compound; symmetry; method; volume [Å³/atom]; lab value
rock-salt GaAs; Fm-3m; DFT-HSE06; 18.9; GaAs (F-43m): volume 22.59 Å³/atom (diffraction)